Lattice constant a: theory against experiment

ThGa2 (I41/amd)
- calculated, r²SCAN: 4.268 Å
- lab: 4.243 Å (ThSi2 type)
- lab: 4.247 Å (diffraction)

LiBC4N4 (P-43m)
- calculated, GGA-PBEsol: 5.498 Å
- calculated, r²SCAN: 5.49 Å
- lab: 5.476 Å (cubic)
- lab: 5.481 Å (cubic)

RbBC4N4 (I41/a)
- calculated, r²SCAN: 7.119 Å
- lab: 7.135 Å (tetragonal)

MgGd2Ni2 (P4/mbm)
- calculated, PBE+U: 7.396 Å
- lab: 7.438 Å (single crystal, single-crystal X-ray diffraction)

MgCeSn2 (I-42m)
- calculated, GGA-PBEsol: 8.166 Å
- lab: 8.286 Å (single crystal, single-crystal X-ray diffraction)

NaAgF4 (I4/mcm)
- calculated, r²SCAN: 5.473 Å
- lab: 5.54 Å (KBrF4 type, X-ray powder diffraction)

elpasolite Cs2NaLaCl6
- calculated, GGA-PBEsol: 10.91 Å
- calculated, GGA-PBE: 11.15 Å
- calculated, r²SCAN: 10.98 Å
- lab: 10.992 Å (X-ray powder diffraction)

NbCo2 (Fd-3m)
- calculated, GGA-PBEsol: 6.637 Å
- calculated, LDA: 6.588 Å
- lab: 6.773 Å (C15, 298 K)
- lab: 6.769 Å (C15, powder, XRD Rietveld)

SrCrF4 (I4/mcm)
- calculated, HSE06: 5.719 Å
- lab: 5.673 Å (KBrF4 type)

delta-TiCu
- calculated, GGA-PBE: 2.739 Å
- calculated, r²SCAN: 2.731 Å
- calculated, GGA-PBEsol: 2.685 Å
- lab: 3.14 Å (diffraction)

CeCoSi (P4/nmm)
- calculated, GGA-PBEsol: 3.951 Å
- lab: 4.036 Å (PbFCl type, single crystal)
- lab: 4.057 Å (tetragonal CeFeSi-type, 300 K, X-ray diffraction)

K2SrTa2O7 (I4/mmm)
- calculated, GGA-PBEsol: 3.976 Å
- calculated, HSE06: 3.976 Å
- calculated, r²SCAN: 3.979 Å
- lab: 3.977 Å (Ruddlesden-Popper type)
- lab: 3.986 Å (diffraction)